Computed values

IrBi₂ [No. 58] / DFT-PBEsol / volume: 24.9 Å³/atom
LiFe₂F₆ [No. 102] / r2SCAN+U / net magnetic moment: 0.00 μB/atom
PbCl₂·2H₂O [No. 8] / DFT (r2SCAN) / net magnetic moment: 0.00 μB/atom
VMoPd₆ [No. 194] / DFT (r2SCAN) / net magnetic moment: 0.01 μB/atom
LuU2O6 [P-1] / DFT (r2SCAN) / net magnetic moment: 0.33 μB/atom
CuNi₂Cl₆ [No. 12] / r2SCAN+rVV10 / volume: 19.8 Å³/atom
EuCoO₃ [No. 221] / DFT-PBE / bulk modulus: 168 GPa
CaRu₂O₆ [No. 162] / DFT (r2SCAN) / calculated least direct gap: 1.26 eV
Na₂Cd(SO₄)₂·2H₂O [No. 14] / r2SCAN+rVV10 / density: 3.23 g/cm³ / energy above competing phases: -5 meV/atom / cohesive energy: 4.10 eV/atom
RbFe₂Br₇ [No. 5] / r2SCAN+rVV10 / density: 3.92 g/cm³ / cohesive energy: 3.08 eV/atom
Hf₂NbO₅N [No. 9] / hybrid DFT (HSE06) / calculated band gap: 4.04 eV
YMn4Ga2Ge2 [I4/mmm] / r2SCAN+rVV10 / largest atomic moment: 3.37 μB / magnetisation: 0.00 T / size of the spin polarisation at Fermi level: 0.0 % / lead of parallel spins over the best other order: -52 meV per magnetic atom
ullmannite-type IrSbS / DFT-PBE / density: 10.12 g/cm³ / energy above competing phases: -86 meV/atom / cohesive energy: 4.83 eV/atom; vs measured: density 10.45 g/cm³ (pyrite type, 298 K, ordered, X-ray density)
BeF₂ [No. 82], no spin / r2SCAN+rVV10 / density: 1.43 g/cm³ / cohesive energy: 5.36 eV/atom; vs measured: BeF2 (amorphous): density 1.986 g/cm³ (298 K); BeF2 (phase not stated): cohesive energy 5.13 eV per atom (heats of formation)
delta-TiH₂ [No. 225] / DFT (r2SCAN) / volume: 7.2 Å³/atom; vs measured: volume 7.42 Å³/atom (diffraction)
KMg₂AlSe₄ [No. 121] / r2SCAN+rVV10 / net magnetic moment: 0.00 μB/atom
LaBiSb₄ [No. 11], compare: mixture / RPBE / volume in RPBE: 34.02 Å³ per atom / formation energy in RPBE: -0.414 eV per atom
Bi2CoRhO6 [C2/m] / DFT (r2SCAN) / net magnetic moment: 0.00 μB/atom
Bi₃Al₂Te₃Br₉ [No. 8] / r2SCAN+D4 / density: 4.81 g/cm³ / energy above competing phases: 25 meV/atom
Rb3CoF6 [C2/m] / r2SCAN+U / density: 3.92 g/cm³ / energy above competing phases: -14 meV/atom
Cs2LaBiTe4 [R-3m] / HSE06+D3 / formation energy: -1.20 eV/atom
MnTcCl₆ [No. 149] / r2SCAN with spin-orbit coupling in second variation / anisotropy constant K in r2SCAN: 0.06 MJ/m³ / anisotropy energy per magnetic atom in r2SCAN: 0.037 meV / orbital moment of the most magnetic atom in r2SCAN: 0.001 μB
Rb4Li2Gd3H11 [I4mm] / DFT-PBE / largest atomic moment: 6.82 μB / magnetisation: 0.00 T / size of the spin polarisation at Fermi level: 0.0 % / lead of parallel spins over the best other order: -6 meV per magnetic atom
LiGaSn [P63mc] / DFT-PBE / volume: 21.8 Å³/atom